DFT results

Experiment gives Sb2Se3 (Pnma) a volume of 26.92 Å³/atom (diffraction). We ran r2SCAN meta-GGA on orthorhombic Sb2Se3 and found that its V/N is 29.3 Å^3/atom. When Mo3Zn2O8 (P63mc) is measured, the volume is 11.03 Å³/atom (293 K, diffraction). When Mo3Zn2O8 in P6_3mc is calculated with r2SCAN+rVV10, the V/N is 10.9 Å^3/atom.